First-principles data

Task: estimate the PBEsol, at 300 K with vibrations result for LaNi2P2 in I4/mmm.
Answer: vibrationally corrected PBEsol equilibrium volume at 300 K 15.15 Å³/atom
As measured, it has a volume of 15.47 Å³/atom (diffraction).

Q: What does PBEsol, at 300 K with vibrations give for cubic La4Bi3 in I-43d, #220?
A: The vibrationally corrected PBEsol equilibrium volume at 300 K is 33.27 Å³/atom.

Task: estimate the PBEsol, at 300 K with vibrations result for NaGaTe2 in I4/mcm.
Answer: vibrationally corrected PBEsol equilibrium volume at 300 K 28.42 Å³/atom

Task: estimate the PBEsol, at 300 K with vibrations result for monoclinic La2NiTiO6 in P21/c, #14.
Answer: vibrationally corrected PBEsol equilibrium volume at 300 K 11.95 Å³/atom

Task: estimate the PBEsol, at 300 K with vibrations result for monoclinic Cu2SiS3 in P21/c, #14.
Answer: vibrationally corrected PBEsol equilibrium volume at 300 K 18.04 Å³/atom

Task: estimate the PBEsol, at 300 K with vibrations result for cubic ZrFe4Al in F-43m, #216.
Answer: vibrationally corrected PBEsol equilibrium volume at 300 K 12.88 Å³/atom

Q: What does PBEsol, at 300 K with vibrations give for β-Ga2O3 in C2/m, #12?
A: The vibrationally corrected PBEsol equilibrium volume at 300 K is 10.66 Å³/atom.
Measurements on it find a volume of 10.44 Å³/atom (273 K, diffraction).

Task: estimate the PBEsol, at 300 K with vibrations result for NpPd7 in Fm-3m.
Answer: vibrationally corrected PBEsol equilibrium volume at 300 K 15.75 Å³/atom

Q: What does PBEsol, at 300 K with vibrations give for Cr2GaC MAX phase?
A: The vibrationally corrected PBEsol equilibrium volume at 300 K is 10.88 Å³/atom.

Task: estimate the PBEsol, at 300 K with vibrations result for cubic Zr6Ru7Al16 in Fm-3m, #225.
Answer: vibrationally corrected PBEsol equilibrium volume at 300 K 15.99 Å³/atom

Q: What does PBEsol, at 300 K with vibrations give for monoclinic Lu2CoGe2 in C2/m, #12?
A: The vibrationally corrected PBEsol equilibrium volume at 300 K is 18.11 Å³/atom.